Computed values

Q: What does DFT-HSE06 give for indium sesquioxide in C2/m, monoclinic (+1.5% uniaxial strain along [100])?
A: The volume per atom is 12.2 A^3/atom.
In the lab, unstrained In2O3 (R-3c) shows a volume of 12.61 Å³/atom (diffraction).

Q: What does DFT-PBEsol give for B2PAs in P-4m2, tetragonal (at 4 GPa)?
A: The volume per atom is 12.2 A^3/atom.